DFT results

## NbAlO4 [Pnc2], -0.75% (100) biaxial strain
MACE-MPA-0 (machine-learned potential) results
E_strain: 1.249 meV atom⁻¹
average in-plane normal stress (+ tensile, − compressive): -2.569 GPa

## AuIrLa2Si2 [Imm2], +3% strain applied along the [100] axis
PET-OMAD-S (machine-learned potential) results
mean atomic volume: 22.2 Å³ per atom

## GaNi2Ti2P [R3m]
DFT (PBE) results
E_form: -0.71 eV/atom

## MoWO4 [Cmmm]
MACE-MPA-0 (machine-learned potential) results
remark: doubtful: it relaxed to a cell whose proportions differ from the given one's by over 8%
mean atomic volume: 12.6 Å³ per atom

## NiRu3 [P-6m2], +3% (0001) biaxial strain
DFT (PBEsol) results
electronic DOS in a window of about ±0.2 eV centered on the Fermi energy: 0.995 states/eV per atom
Fermi-surface average of v_F: 4.014 10⁵ m/s
E_strain: 41.63 meV atom⁻¹
average in-plane normal stress (+ tensile, − compressive): 16.26 GPa

## L12 PtFe3, +1.2% (001) biaxial strain
DFT (PBE) results
electronic DOS in a window of about ±0.2 eV centered on the Fermi energy: 1.117 states/eV per atom
Fermi-surface average of v_F: 3.156 10⁵ m/s
spin polarization P close to the Fermi level: -48.58 %
maximum site-projected spin moment: 2.696 Bohr magnetons
experiment: unstrained PtFe3 (ordered fcc, Pm-3m): ordered moment = 2.7 μB (for Fe)

## PbCa2 [Fm-3m]
GW (G0W0 from PBEsol) results
calculated energy band gap: 1.16 eV
experiment: PbCa2 (Pnma): band gap = 0.46 eV (temperature dependence of resistivity)

## Sn2CoAg5 [Pmm2], at p = 2.5 GPa
DFT (PBEsol) results
electronic DOS g(E_F): 0.578 states/eV per atom
spin polarization P close to the Fermi level: -52.81 %
maximum site-projected spin moment: 1.180 Bohr magnetons

## dhcp Al [P63/mmc], +3% (0001) biaxial strain
revPBE results
electronic DOS in a window of about ±0.2 eV centered on the Fermi energy: 0.424 states/eV per atom
Fermi-surface average of v_F: 12.68 10⁵ m/s
E_strain: 13.07 meV atom⁻¹
average in-plane normal stress (+ tensile, − compressive): 3.105 GPa

## Al2CoRu [Fm-3m], -2.4% strain applied along the [111] axis
DFT (PBEsol) results
electronic DOS in a window of about ±0.2 eV centered on the Fermi energy: 0.508 states/eV per atom
Fermi-surface average of v_F: 4.683 10⁵ m/s
E_strain: 7.914 meV atom⁻¹
longitudinal stress in uniaxial tension (+) or compression (−): -8.804 GPa

## diamond (C)
PET-MAD-S 1.6 (machine-learned potential) results
mean atomic volume: 5.6 Å³ per atom
experiment: volume = 5.67 Å³/atom (diffraction)

## Sn2AuPdAg4 [Pm], cell parameters taken from Ag4PdNiSn2
PW91 results
electronic DOS in a window of about ±0.2 eV centered on the Fermi energy: 0.295 states/eV per atom

## PtZrSi [Pnma], +3% (001) biaxial strain
DFT (PBEsol) results
lowest zone-centre optic mode frequency (negative when imaginary): 70.08 cm⁻¹

## CuAu-ordered Ga2PAs, -0.5% (001) biaxial strain
GW (G0W0 from PBE) results
calculated minimum direct band gap: 1.342 eV
experiment: GaP0.5As0.5 (alloy, F-43m): smallest direct gap = 2.04 eV (polycrystal, 1e+17 carriers per cm³, 300 K, electroreflectance)

## TiHfSi2 [Pmc21], (001) biaxial strain, ε_∥ = +1.5%, ε_⊥ = 0
DFT (PBE) results
electronic DOS in a window of about ±0.2 eV centered on the Fermi energy: 0.289 states/eV per atom
average in-plane normal stress (+ tensile, − compressive): 4.971 GPa

## stannite Cu2CdGeSe4 [I-42m], +0.75% biaxial strain in the (110) plane
r2SCAN meta-GGA results
lattice parameter a: 5.781 angstrom
c: 11.17 angstrom
ρ: 5.588 g/cc
average nearest-neighbor distance ⟨d_NN⟩: 2.446 angstrom
shortest center-to-vertex distance in the Se coordination polyhedron: 2.411 angstrom
longest Se bond length in the first coordination shell: 2.675 angstrom
experiment: unstrained Cu2CdGeSe4 (tetragonal stannite, I-42m): a = 5.748, c = 11.053 Å (diffraction); unstrained Cu2CdGeSe4 (α, stannite type, I-42m): density = 5.45 g/cm³